| crystal | space group | system | theory | remark | result | measured |
|---|---|---|---|---|---|---|
| HAlSO5 | C2/c | - | r2SCAN | - | me* 0.49 m_0 | - |
| L10 PtFe | - | - | PBEsol | not the ground state | enthalpy of formation -0.2 eV/atom | formation enthalpy = -45.9 kJ/mol, or -0.238 eV per atom (give or take 0.02) |
| MgLaPtIn3 | Pmma | -4.5% biaxial strain in the (001) plane | PBEsol | - | density of states N(E) averaged over approximately EF ± 0.4 eV 0.356 states/eV per atom; total energy per atom referenced to zero strain 50.90 meV per atom; mean biaxial stress (tension positive) -8.053 GPa | - |
| Ti3Mo13 | Amm2 | - | SCAN+rVV10 | - | calculated band gap Eg 0.0 eV | - |
| IrCu4Ag | P3m1 | +2% uniaxial strain along [11-20] | r2SCAN | - | volume per atom 13 Å³ per atom | - |
| Zn2Al3 | P-3m1 | - | WC | - | calculated band gap Eg 0.0 eV | - |
| C13H10N4O5 | C2 | +3% biaxial strain in the (010) plane, other dimensions held | r²SCAN+D3(BJ) | - | total energy per atom referenced to zero strain 1.814 meV per atom; mean biaxial stress (tension positive) 0.877 GPa | - |
| CsClF6 | R-3 | - | r²SCAN+D3(BJ) | doubtful: it includes the strain energy of another functional's geometry | enthalpy of formation -1.3 eV/atom | - |
| Zn2HgTe3 | P1 | +1.2% uniaxial strain along [001] | SevenNet-l3i5+D3(BJ) (machine-learned potential) | - | total energy per atom referenced to zero strain 0.488 meV per atom; uniaxial stress σ (positive in tension) 0.482 GPa | - |
| AlB2P3 | P63mc | - | MACE-MPA-0 (machine-learned potential) | - | volume per atom 14 Å³ per atom | - |
| HfSn2Se6 | R-3 | -2% biaxial strain in the (0001) plane | HSE06+D3 | - | ε⊥ (normal to the (0001) plane) 1.137 % | - |
| NiCo6Al | P4/mmm | - | EAM (force field) | - | volume per atom 12 Å³ per atom | - |